DFT results

- MoI2 (Cmce, No. 64): BEEF-vdW ΔE_f -0.35 eV atom⁻¹ [experiment: formation enthalpy -105 kJ/mol]
- rhombohedral CsGeCl3 (R3m): DFT (PBEsol) ΔE_f -1.41 eV atom⁻¹
- Ti2GeC MAX phase: vdW-DF2 speed of sound for longitudinal waves 6.85 km s⁻¹, transverse sound velocity 4.08 km s⁻¹, T_D 554 K [experiment: Debye temperature 625 K (211 MAX phase, calorimetric)]
- bowieite (Rh2S3): BLYP calculated minimum direct band gap 0.11 eV [experiment: band gap 0.8 eV (300 K, thermal activation)]
- AgCd2GaS4 (Pmn21): vdW-DF3-opt2 unit-cell edge length a 8.149 Å, unit-cell parameter b 6.923 Å, cell parameter along the c axis 6.637 Å [experiment: a = 8.139, b = 6.939, c = 6.601 Å (293 K, diffraction, on the paper's own axes)]
- Pb7Bi4Se13 (C2/m, No. 12): r2SCAN meta-GGA ΔE_f -0.57 eV atom⁻¹
- CoGa3 (P4_2/mnm, No. 136): rVV10 volume 16.3 Å^3/atom [experiment: volume 15.33 Å³/atom (diffraction)]
- beta-pyrochlore KOs2O6: optB88-vdW ΔE_f -1.41 eV atom⁻¹
- NaCl-type NdN: r2SCAN+D4 ΔE_f -1.66 eV atom⁻¹ [experiment: formation enthalpy -73 kcal/mol, or -1.58 eV/atom (NaCl type)]
- Ca3Cr2Si3O12 (Ia-3d, No. 230): PBE+U unit-cell edge length a 12.127 Å [experiment: a = 12.01 Å (uvarovite)]
- Rh2Si (Pnma, No. 62), using the r²SCAN-relaxed structure: RPA energy required to separate the solid into free neutral atoms 5.93 eV atom⁻¹
- alpha-GeSe (Pnma): r2SCANh electronic part of the relative permittivity (ε_el) 10.4